trigonal Co1 Fe1 Ni2 [P-3m1]
functional: HSE06 hybrid DFT
net magnetic moment μ: 1.65 Bohr magnetons per atom

orthorhombic Ge3 Mg1 Sr1 [Cmcm], (001) surface, 8.1-Å-thick slab
functional: r2SCAN meta-GGA
average distance from each atom to its closest neighbor: 2.709 Å
film thickness t from the outermost nuclear positions: 6.419 Å
separation of the closest pair of atoms: 2.429 Å

tetragonal Ni6 Sn1 Te2 [I4mm], (100) surface, 3.7-Å-thick slab
functional: r²SCAN+SOC
D(E) averaged from about 0.2 eV below to about 0.2 eV above EF: 1.121 states/eV per atom

hexagonal Co2 Cu3 Ti3 [P-62m], (10-10) surface, 5.6-Å-thick slab
functional: DFT (PBEsol)
work function Φ: 4.03 eV

rhombohedral aluminum sulfide [R-3c]
functional: HSE06 hybrid DFT
mean atomic volume: 17.1 A^3/atom

orthorhombic Fe1 Ru5 Sc6 [Immm], neutral antisite Sc on the Ru sublattice (site 2 of 3), 24-atom supercell, elemental reference states
functional: r2SCAN meta-GGA
remark: doubtful
formation energy: 1.15 eV

orthorhombic calcium orthostannate [Pbam], H incorporated on the O sublattice (5-fold site), 1 in every 32 substituted
functional: SevenNet-0+D3(BJ) (machine-learned potential)
substitution energy: 4.34 eV

monoclinic Ge2 K1 Rb3 Zn2 [Pm], Ba incorporated on the Rb sublattice (site 3 of 3), 1 in every 12 substituted
functional: DFT (PBEsol)
substitution energy: -0.41 eV

orthorhombic Co4 Ni1 Pt3 [Immm]
functional: HSE06 hybrid DFT
net magnetic moment μ: 1.28 Bohr magnetons per atom

Ni5As2 [Ibam], (010) surface, 11.2 Å film
functional: SevenNet-0 (machine-learned potential)
surface energy σ: 1.48 J m⁻²

orthorhombic silicon monosulfide [Cmc21], sheet, 2-layer
functional: HSE06+D3
calculated energy band gap: 0.98 eV

monoclinic Ga6 In2 N7 Sb1 [Pm]
functional: DFT (PBEsol)
length of lattice vector a: 5.310 Å
b lattice parameter: 3.197 Å
c lattice constant: 13.49 Å

Ti4GeC2Bi [P-6m2]
functional: PET-OMat-S (machine-learned potential)
Voigt–Reuss–Hill shear modulus: 72.89 GPa
polycrystalline Young's modulus (Hill): 183.0 GPa
c11: 233.7 GPa
c12: 86.78 GPa
c13: 70.83 GPa
c33: 202.7 GPa

Co9Se8 [I4/mmm]
functional: rev-vdW-DF2
D(E) averaged from about 0.4 eV below to about 0.4 eV above EF: 0.539 states/eV per atom

orthorhombic S1 Se1 Zn2 [Pmn21]
functional: PET-OMat-S (machine-learned potential)
ΔHf: -0.76 eV per atom

tetragonal Al2 Ni2 Y1 [I4/mmm], (100) surface, 7.9-Å-thick slab
functional: vdW-DF3-opt1
remark: doubtful
D(E) averaged from about 0.2 eV below to about 0.2 eV above EF: 0.683 states/eV per atom

orthorhombic Mo1 S1 Se1 [Pmmn], sheet, 4-layer
functional: r²SCAN+D3(BJ)-ATM
E_vac − E_CBM: 4.29 eV

tetragonal Au1 Co2 Hf5 [I4/mcm]
functional: r2SCAN meta-GGA
length of lattice vector a: 7.185 Å
c lattice constant: 11.34 Å

monoclinic Mg1 O8 Zn7 [Cm]
functional: DFT (PBEsol)
calculated largest energy gap near the Fermi level: 0.970 eV
calculated HOMO-LUMO energy gap ΔEHL: 0.970 eV

orthorhombic Ga1 O2 Tl1 [Ima2], neutral interstitial Ga, 32-atom supercell, elemental reference states
functional: PBEsol+D3(BJ)
remark: doubtful: it includes the strain energy of another functional's geometry
formation energy: 2.32 eV

PtPd2Al [Fmmm], neutral Al-on-Pd antisite (12-fold site), 32-atom cell, from the pure elements
functional: DFT (PBEsol)
formation energy: -1.33 eV

CaSnN2 [I-42d]
functional: HSE06 hybrid DFT
calculated largest energy gap near the Fermi level: 2.396 eV
calculated HOMO-LUMO energy gap ΔEHL: 2.396 eV
lab value: CaSnN2 (R-3m): band gap = 2.3 eV (UV-vis diffuse reflectance)

4H-SnS2 [P63mc], Pt substituting for Sn, 1 in 8
functional: DD-r²SCANH
calculated largest energy gap near the Fermi level: 2.401 eV
calculated HOMO-LUMO energy gap ΔEHL: 2.401 eV
lab value: undoped SnS2 (4-layer polytype, P63mc): band gap = 2.22 eV (optical absorption)

orthorhombic Mg1 Se2 Te1 Zn2 [Cmc21]
functional: DFT-LDA
ΔHf: -0.69 eV per atom

tetragonal Ba2 O6 Ru1 Ti1 [I4/mmm]
functional: r2SCAN meta-GGA
length of lattice vector a: 5.652 Å
c lattice constant: 7.994 Å

Ca2AuCu [P4/mmm], Ag substituting for Cu, 1 in 8
functional: r2SCAN meta-GGA
D(E) averaged from about 0.4 eV below to about 0.4 eV above EF: 0.619 states/eV per atom

monoclinic Cd2 Ge1 Hg2 Se8 Si1 [C2]
functional: DFT-LDA
remark: doubtful: it includes the strain energy of another functional's geometry
ΔH_mix relative to CdHgGeSe4 (I-4) and CdHgSiSe4 (I-4): 0.423 meV per atom

monoclinic Nb4 Si3 Ta1 [C2/c], Ga incorporated on the Si sublattice (next to 8 Nb and 2 Si), 1 in every 12 substituted
functional: HSE06 hybrid DFT
D(E) averaged from about 0.4 eV below to about 0.4 eV above EF: 0.412 states/eV per atom

tetragonal La1 N1 Ni1 Si1 [P4/nmm]
functional: HSE06 hybrid DFT
D(E) averaged from about 0.2 eV below to about 0.2 eV above EF: 0.358 states/eV per atom

tetragonal S1 Sc6 Se7 Y1 [P-4m2], intermediate pair
functional: r2SCAN meta-GGA
length of lattice vector a: 7.692 Å
c lattice constant: 10.87 Å
minimum S–S separation: 5.436 Å

rhombohedral Ir1 Sn1 Sr1 Zn1 [R3m]
functional: optB86b-vdW
calculated energy band gap: 0.00 eV

monoclinic Hf3 S4 Se4 Ti1 [Cm], sheet, 2-layer
functional: HSE06+D3
E_vac − E_CBM: 5.19 eV